First-principles data

Be2CsF8Mo (R-3)
functional: r²SCAN+U
nearest neighbours (Be–F): 1.48 Å
nearest neighbours (Mo–F): 2.07 Å
nearest neighbours (Cs–F): 3.05 Å

Ba3BiO (Pm-3m)
functional: r²SCAN+rVV10
interband ε2 (3 eV): 10
interband ε2 (5 eV): 3.9

C6H15ClN4O2 (P1)
functional: hybrid DFT (HSE06)
calculated band gap: 6.54 eV

Zr2TiPdN (P4/mmm)
functional: DFT (r2SCAN)
absorption of a small sphere in water (400 to 700 nm): 17 μm²/μm³
absorption of a small sphere in water (700 to 1350 nm): 5.9 μm²/μm³

CrCuFr2Se4 (Fddd)
functional: r²SCAN+rVV10
magnetic moment: 0.12 μB/atom

La2Rh4Sn3As (P-4m2)
functional: DFT (r2SCAN)
volume: 21.2 Å³/atom

palladium ditelluride (Cmce)
functional: r²SCAN+rVV10
volume: 25.7 Å³/atom
expt.: PdTe2 (P-3m1): volume 23.90 Å³/atom (113 K, diffraction)

Ni3Rh3Zr2 (Pmmm)
functional: DFT (r2SCAN)
nearest neighbours (Ni–Ni): 2.66 Å
nearest neighbours (Ni–Rh): 2.68 Å
nearest neighbours (Zr–Rh): 2.69 Å

CoMg3Rh2Sn3 (P-62m)
functional: DFT (r2SCAN)
plasma frequency: 3.95 eV
rms Fermi velocity: 4.86 ×10⁵ m/s
resistivity times mean free path: 17.6 ×10⁻¹⁶ Ω m²
lowest plasma frequency: 3.88 eV
highest plasma frequency: 4.07 eV
resistivity times mean free path along best axis: 15.8 ×10⁻¹⁶ Ω m²

BiCu3O6Sr2 (P4/mmm)
functional: DFT (r2SCAN)
bulk modulus: 117 GPa

O3-potassium chromite
functional: r²SCAN+U
distance to the next valence band of its spin: 0.22 eV

La5MgGa4 (P4/mmm)
functional: DFT (r2SCAN)
electrons per atom (filled shells, La 5d): 2.3
band centre from the Fermi level (filled shells, La 5d): -1.73 eV
electrons per atom (filled shells, La 4f): 0.2
band centre from the Fermi level (filled shells, La 4f): -0.95 eV
electrons per atom (filled shells, Ga 4s): 1.2
band centre from the Fermi level (filled shells, Ga 4s): -5.92 eV

B8O (C2/m)
functional: DFT (r2SCAN)
mean Bader charge (B): 0.21 e
mean Bader charge (O): -1.67 e

CaSbSn (P4/nmm)
functional: r²SCAN+rVV10
field gradient Vzz (Sb): 26.6 ×10²¹ V/m²
field gradient's asymmetry (Sb): 0.00
quadrupole coupling size (Sb): 349 MHz
highest NQR line (Sb): 105 MHz

Cl6CsKPa (P-31c)
functional: hybrid DFT (HSE06)
calculated least direct gap: 3.44 eV

Ca2GeP2 (P21/c)
functional: DFT (r2SCAN)
electrons per atom (filled shells, Ge 4s): 1.4
band centre from the valence band top (filled shells, Ge 4s): -9.22 eV
electrons per atom (filled shells, Ge 4p): 2.8
electrons per atom (filled shells, P 3p): 4.4
band centre from the valence band top (filled shells, P 3p): -2.19 eV